α-Sn (#227) by PBEsol -> G_Hill 22.51 GPa, modulus of elasticity (Hill average) 57.40 GPa, elastic stiffness c11 63.57 GPa, elastic stiffness c12 32.08 GPa, elastic stiffness c44 28.59 GPa, Voigt-Reuss-Hill Poisson ratio ν_VRH 0.275; vs observed: C11 69 GPa (inelastic neutron scattering), C12 29.3 GPa (gray tin), C44 36.2 GPa (gray tin, 300 K); Sn (I41/amd): shear modulus 20 GPa, Young's modulus 44.3 GPa (298 K, commercially pure), Poisson's ratio 0.34 (polycrystal, rolled)
Fe₆Se₅Te (#155) by MACE-MPA-0 (machine-learned potential) (remark: doubtful: it relaxed to a cell whose proportions differ from the given one's by over 8%) -> G_Hill 21.35 GPa, modulus of elasticity (Hill average) 55.91 GPa, Voigt-Reuss-Hill Poisson ratio ν_VRH 0.309, speed of sound (longitudinal, polycrystalline) 3.248 km s⁻¹, transverse elastic wave velocity in the polycrystal 1.706 km s⁻¹, elastic Debye temperature θD 224.6 K
Mo₅N₈W₃ (#164) by PET-OMat-S (machine-learned potential) -> G_Hill 205.5 GPa, modulus of elasticity (Hill average) 518.0 GPa, elastic stiffness c11 606.6 GPa, elastic stiffness c12 241.9 GPa, elastic stiffness c13 206.9 GPa, elastic stiffness c33 725.4 GPa
As₂GaIn₃Sb₂ (#160) by vdW-DF-cx -> G_Hill 20.53 GPa, modulus of elasticity (Hill average) 53.95 GPa, elastic stiffness c11 76.54 GPa, elastic stiffness c12 40.08 GPa, elastic stiffness c13 27.28 GPa, elastic stiffness c33 92.72 GPa
CoPtSi₂ (#123) by PET-OMat-S (machine-learned potential) (remark: doubtful: it relaxed to a cell whose proportions differ from the given one's by over 8%) -> G_Hill 13.00 GPa, modulus of elasticity (Hill average) 38.12 GPa, elastic stiffness c11 196.0 GPa, elastic stiffness c12 176.6 GPa, elastic stiffness c13 180.4 GPa, elastic stiffness c33 226.6 GPa
AlGa₇Sb₈ (#25) by PET-MAD-S 1.6 (machine-learned potential) -> G_Hill 28.05 GPa, modulus of elasticity (Hill average) 70.67 GPa
AgO₄Re scheelite by SevenNet-l3i5 (machine-learned potential) -> G_Hill 3.98 GPa, modulus of elasticity (Hill average) 11.33 GPa, elastic stiffness c11 35.13 GPa, elastic stiffness c12 11.58 GPa, elastic stiffness c13 27.48 GPa, elastic stiffness c33 50.26 GPa
In2NP (P-4m2) by PET-OMAD-S (machine-learned potential) -> G_Hill 38.97 GPa, modulus of elasticity (Hill average) 102.3 GPa, elastic stiffness c11 169.7 GPa, elastic stiffness c12 36.29 GPa, elastic stiffness c13 70.82 GPa, elastic stiffness c33 124.8 GPa